Q: What does PBE+D3(BJ) give for AlB5As6 (#187)?
A: The density is 3.858 g/cc, the mean nearest-neighbour distance is 2.031 Å, the unit cell dimension a is 3.518 Å, the lattice parameter c is 21.31 Å and the average nearest-neighbor distance at the 3-coordinate As site is 2.031 Å.

Task: estimate the PBEsol result for the Sc-Zn compound ScZn2 (#139).
Answer: density 5.927 g/cc, mean nearest-neighbour distance 2.712 Å, unit cell dimension a 3.012 Å, lattice parameter c 10.85 Å and average nearest-neighbor distance at the 14-coordinate Zn site 2.961 Å

Q: What does r2SCAN give for Zn3S2Se (#156) (P3m1 order with 17% unlike pairs)?
A: The density is 4.557 g/cc, the mean nearest-neighbour distance is 2.358 Å, the unit cell dimension a is 3.869 Å and the lattice parameter c is 19.07 Å.

Task: estimate the PBEsol result for the Zr-Ta compound ZrTa (#221).
Answer: density 11.54 g/cc, mean nearest-neighbour distance 2.941 Å, unit cell dimension a 3.396 Å and shortest Ta nearest-neighbor distance 2.941 Å

Q: What does PBE give for cesium yttrium chromium oxide (CsYCr2O6) (#123)?
A: The density is 5.970 g/cc, the mean nearest-neighbour distance is 2.074 Å, the unit cell dimension a is 3.964 Å, the lattice parameter c is 7.468 Å and the average nearest-neighbor distance at the 12-coordinate Cs site is 2.900 Å.

Task: estimate the r2SCAN+rVV10 result for Pb6C5Ge (#156).
Answer: density 9.268 g/cc, mean nearest-neighbour distance 2.318 Å, unit cell dimension a 3.668 Å, lattice parameter c 21.16 Å and average distance from the Pb site to its first coordination shell 2.277 Å

Task: estimate the PBEsol result for Cr2AlB2 (Cmmm).
Answer: density 5.464 g/cc, mean nearest-neighbour distance 2.012 Å, unit cell dimension a 2.905 Å, b-axis length 10.99 Å, lattice parameter c 2.906 Å and average nearest-neighbor distance at the 6-coordinate Cr site 2.155 Å
Experimentally, it has a = 2.939, b = 11.06, c = 2.971 Å (powder X-ray diffraction, on the paper's own axes).

Q: What does PBEsol give for cadmium nickel oxide (CdNi2O4) (#227) (-0.75% biaxial strain in the (110) plane)?
A: The density is 6.511 g/cc, the mean nearest-neighbour distance is 1.967 Å, the shortest O–X distance (X in the first shell) is 1.937 Å, the longest O–neighbour distance in the first coordination sphere is 2.134 Å and the ε_⊥ (normal to the (110) plane) is 0.977 %.

Task: estimate the PBEsol result for aluminum cadmium selenide (Al2CdSe4) (#227).
Answer: density 5.055 g/cc, mean nearest-neighbour distance 2.572 Å, unit cell dimension a 10.82 Å and average nearest-neighbor distance at the 6-coordinate Al site 2.568 Å
Measurements on Al2CdSe4 (Fd-3m) find a density of 5.13 g/cm³ (spinel, high-pressure phase, made at 4.5 GPa and 400 C, X-ray density) and a = 10.77 Å (spinel, high-pressure phase, made at 4.5 GPa and 400 C).

Q: What does PBE give for cobalt platinum silicide (CoPt3Si8) (#166)?
A: The density is 7.799 g/cc, the mean nearest-neighbour distance is 2.411 Å, the unit cell dimension a is 4.009 Å, the lattice parameter c is 39.88 Å and the average nearest-neighbor distance at the 8-coordinate Pt site is 2.501 Å.

Q: What does PBEsol give for KSbO3 (#227)?
A: The density is 4.815 g/cc, the mean nearest-neighbour distance is 2.125 Å, the unit cell dimension a is 10.48 Å and the shortest K nearest-neighbor distance is 2.638 Å.

Task: estimate the PBEsol result for B2 CuZn.
Answer: density 8.648 g/cc, mean nearest-neighbour distance 2.524 Å, unit cell dimension a 2.914 Å and average nearest-neighbor distance at the 8-coordinate Cu site 2.524 Å
Experiment gives it a density of 8.32 g/cm³ (zhanghengite, calculated from X-ray cell) and a = 2.945 Å (diffraction).

Q: What does PBE+D3(BJ) give for zinc selenide (ZnSe) (#129)?
A: The density is 5.604 g/cc, the mean nearest-neighbour distance is 2.514 Å, the unit cell dimension a is 4.065 Å, the lattice parameter c is 5.178 Å and the shortest Zn nearest-neighbor distance is 2.514 Å.
In the lab, ZnSe (F-43m) shows a density of 5.266 g/cm³.

Task: estimate the PBE result for barium calcium zirconium oxide (BaCaZr2O6) (#123).
Answer: density 5.183 g/cc, mean nearest-neighbour distance 2.247 Å, unit cell dimension a 4.180 Å, lattice parameter c 8.357 Å and shortest Zr nearest-neighbor distance 2.042 Å

Q: What does PBEsol give for SiWO5 (#51)?
A: The density is 6.350 g/cc, the mean nearest-neighbour distance is 1.774 Å, the unit cell dimension a is 7.539 Å, the b-axis length is 3.643 Å, the lattice parameter c is 5.558 Å and the average distance from the Si site to its first coordination shell is 1.943 Å.

Q: What does PBEsol give for 4H-Ag (started as P63/mmc)?
A: The density is 10.75 g/cc, the mean nearest-neighbour distance is 2.863 Å, the unit cell dimension a is 2.872 Å, the lattice parameter c is 9.335 Å and the shortest Ag nearest-neighbor distance is 2.863 Å.
Experiment gives it a = 2.886, c = 10 Å (diffraction). Experiment gives Ag (cubic close-packed, Fm-3m) a density of 10.5 g/cm³.

Task: estimate the r2SCAN result for Ge2Cd2SeTe3 (#47).
Answer: density 6.568 g/cc, mean nearest-neighbour distance 2.931 Å, unit cell dimension a 4.193 Å, b-axis length 5.973 Å, lattice parameter c 8.397 Å and average nearest-neighbor distance at the 6-coordinate Ge site 2.975 Å

Q: What does PBE give for Co2GaAl (P4/mmm)?
A: The density is 7.566 g/cc, the mean nearest-neighbour distance is 2.481 Å, the unit cell dimension a is 2.870 Å, the lattice parameter c is 5.719 Å and the average nearest-neighbor distance at the 12-coordinate Co site is 2.610 Å.

Q: What does PBEsol give for Al8C3Sn3 (#12)?
A: The density is 4.147 g/cc, the mean nearest-neighbour distance is 2.150 Å, the unit cell dimension a is 21.86 Å, the b-axis length is 3.256 Å, the lattice parameter c is 7.130 Å and the conventional unit-cell parameter β is 106.3 °.

Task: estimate the PBE+D3(BJ) result for MoSSe (P-6m2).
Answer: density 6.211 g/cc, mean nearest-neighbour distance 2.454 Å, unit cell dimension a 3.211 Å, lattice parameter c 24.79 Å and average nearest-neighbor distance at the 6-coordinate Mo site 2.464 Å

Q: What does PBEsol give for cesium mercury bromide (CsHgBr3) (#186)?
A: The density is 5.513 g/cc, the mean nearest-neighbour distance is 3.015 Å, the unit cell dimension a is 7.635 Å, the lattice parameter c is 6.841 Å and the shortest Hg nearest-neighbor distance is 2.814 Å.

Q: What does PBEsol give for tantalum oxide (Ta2O5) (#12)?
A: The density is 7.583 g/cc, the mean nearest-neighbour distance is 1.929 Å, the unit cell dimension a is 13.01 Å, the b-axis length is 3.845 Å, the lattice parameter c is 3.868 Å and the conventional unit-cell parameter β is 90.11 °.
When Ta2O5 (phase not stated) is measured, the density is 8.2 g/cm³ (printed as specific gravity).

Q: What does PBEsol give for the Fe-Co-Au compound FeCoAu (#25)?
A: The density is 13.19 g/cc, the mean nearest-neighbour distance is 2.501 Å, the unit cell dimension a is 2.691 Å, the b-axis length is 3.581 Å, the lattice parameter c is 8.144 Å and the average nearest-neighbor distance at the 12-coordinate Au site is 2.692 Å.

Q: What does PBE give for InGa2SbN4 (#111)?
A: The density is 6.174 g/cc, the mean nearest-neighbour distance is 2.066 Å, the unit cell dimension a is 4.829 Å, the lattice parameter c is 4.983 Å and the average nearest-neighbor distance at the 4-coordinate Sb site is 2.249 Å.

Task: estimate the PBE result for lead beryllium oxide (PbBe3O4) (#190).
Answer: density 5.833 g/cc, mean nearest-neighbour distance 1.725 Å, unit cell dimension a 4.637 Å and average nearest-neighbor distance at the 17-coordinate Pb site 2.896 Å

Q: What does PBE+D3(BJ) give for SiGeF8 (#12) (remark: doubtful)?
A: The density is 3.413 g/cc, the unit cell dimension a is 9.639 Å, the lattice parameter c is 7.412 Å and the conventional unit-cell parameter β is 112.7 °.

Task: estimate the PBE result for TiSiC2 (R3m).
Answer: density 3.505 g/cc, mean nearest-neighbour distance 1.939 Å, unit cell dimension a 3.192 Å, lattice parameter c 16.11 Å and average nearest-neighbor distance at the 4-coordinate Ti site 2.026 Å

Task: estimate the rVV10 result for PbO (Pmn21).
Answer: density 9.503 g/cc, mean nearest-neighbour distance 2.276 Å, unit cell dimension a 3.574 Å, b-axis length 6.023 Å, lattice parameter c 3.624 Å and average nearest-neighbor distance at the 3-coordinate Pb site 2.377 Å
Experimentally, PbO (red, P4/nmm) has a density of 9.35 g/cm³ (298 K).

Task: estimate the PBEsol result for Rh4SiAs (#166).
Answer: density 9.652 g/cc, mean nearest-neighbour distance 2.417 Å, unit cell dimension a 3.975 Å, lattice parameter c 19.41 Å and average nearest-neighbor distance at the 8-coordinate Si site 2.420 Å

Q: What does PBE give for hexagonal CdSe?
A: The density is 5.325 g/cc, the mean nearest-neighbour distance is 2.685 Å, the unit cell dimension a is 4.387 Å, the lattice parameter c is 7.160 Å and the average nearest-neighbor distance at the 4-coordinate Se site is 2.686 Å.
As measured, it has a density of 5.67 g/cm³ (hexagonal) and a = 6.05 Å.

Task: estimate the PBE result for indium aluminum oxide (InAl3O6) (#8).
Answer: density 4.527 g/cc, mean nearest-neighbour distance 1.854 Å, unit cell dimension a 12.12 Å, b-axis length 3.029 Å, lattice parameter c 6.037 Å and conventional unit-cell parameter β 105.1 °

Task: estimate the PBEsol result for Li2GeWS6 (#146).
Answer: density 4.085 g/cc, mean nearest-neighbour distance 2.323 Å, unit cell dimension a 6.144 Å, lattice parameter c 17.26 Å and average nearest-neighbor distance at the 6-coordinate W site 2.374 Å